We ran PBEsol on anti-rutile dititanium nitride and found that its volume is 12.0 Å³ per atom. As measured, it has a volume of 12.37 Å³/atom (diffraction).
When In2TeSe4 [I4/m] (temperature: 300, doping: 20) is calculated with r2SCAN with spin-orbit coupling, the conductivity mass with 10²⁰ electrons per cm³ at 300 K is 0.29 mₑ, the peak power factor with electrons at 300 K for 10 fs is 7.8 μW/(cm K²), the peak power factor with electrons at 300 K for 10 fs along the best axis is 8.0 μW/(cm K²), the conductivity mass with 10²⁰ holes per cm³ at 300 K is 1.65 mₑ, the peak power factor with holes at 300 K for 10 fs is 37.6 μW/(cm K²) and the peak power factor with holes at 300 K for 10 fs along the best axis is 45.6 μW/(cm K²).
When Mg2CdSe3 [Cc] is calculated with r2SCAN+rVV10, the bulk modulus is 52 GPa.
We ran HSE06 on Sr2GeO4 [Pna21] and found that its calculated least direct gap is 5.47 eV and its calculated band gap with spin-orbit coupling is 5.47 eV.
We ran r2SCAN on the (201) surface of Sc2Pt2Sn [P4/mbm] and found that its surface energy is 1.24 J/m².
We ran r2SCAN+rVV10 on Ba3Ge2Se7 [P21/c] and found that its bulk modulus is 33 GPa.
When Ti2ReIn [P4/mmm] is calculated with r2SCAN, the shear modulus is 85 GPa and the Young's modulus is 215 GPa.
We ran HSE06 on Ca2ZrSi4O12 [P21/m] and found that its calculated least direct gap is 6.95 eV.
When a neutral N vacancy in UHfN2 [I41/amd] (N-rich) is calculated with r2SCAN, the formation energy is 4.09 eV.
We ran r2SCAN on BaCoO2 [P3121] and found that its bulk modulus is 91 GPa.
We ran r2SCAN on bromine in an interstitial position (Br_i) in HfTi2N2 [Immm] and found that its binding energy of one added Br atom is -1.84 eV, its volume that one added Br atom takes up is 15.1 Å³ and its change of the cell's net moment with one Br atom added is 0.00 μB.
When the (011) surface of Hf4AlN2 [Cmcm] is calculated with r2SCAN, the surface energy is 2.07 J/m².
We ran r2SCAN+rVV10 on bismuth orthosilicate [I-43d] and found that its formation energy is -2.23 eV per atom.
We ran r2SCAN on tetragonal lithium indate and found that its density is 5.86 g/cm³, its energy above competing phases is -42 meV/atom and its cohesive energy is 4.36 eV/atom.
We ran HSE06 on palmierite-type Ba3Nb2O8 [R-3m] and found that its formation energy is -3.00 eV per atom.
When the (120) surface of Zr5Te4 [I4/m] is calculated with r2SCAN, the surface energy is 0.64 J/m².